Calculations on O9S2U (P-1, #2) with HSE yield a calculated largest gap near EF of 4.690 eV and a calculated gap between the highest occupied and lowest unoccupied levels of 4.690 eV.
Calculations on Al2Fe3Si (P63/mmc, #194) with LDA yield a mean density of states in a window of roughly ±0.4 eV centred on EF of 0.695 states/eV per atom, a spin polarization near the Fermi level of -30.83 % and a largest on-site spin moment of 1.384 Bohr magnetons.
Calculations on PaO2 (Fm-3m) with r²SCAN yield an average volume per atom of 13 Å3/atom. Measurements on PaO2 (Fm-3m) find a volume of 13.90 Å³/atom (diffraction).
With r²SCAN, we obtain for Y6Al2N (Fm-3m) a mean density of states in a window of roughly ±0.4 eV centred on EF of 0.752 states/eV per atom.
With HSE, we obtain for the (10-10) face of LaPdSn (P-62m, #189) (13.1 Å film) a calculated Eg of 0.0 eV.
Calculations on the (010) face of Al6Cu5Rh (Cmmm, #65) (12.6 Å film) with GGA-PBEsol yield a vacuum work function of 4.7 eV.
Calculations on the (010) surface of orthorhombic ZnGeN2 (Pna21) (12.8 Å film) with vdW-DF-cx yield an EA of 4.2 eV.
With r2SCAN+rVV10, we obtain for the neutral V_Co defect in Al2CoHf (P4/mmm, #123) (32-atom cell, from the pure elements) (remark: doubtful: it includes the strain energy of another functional's geometry) an E_f of 1.2 eV.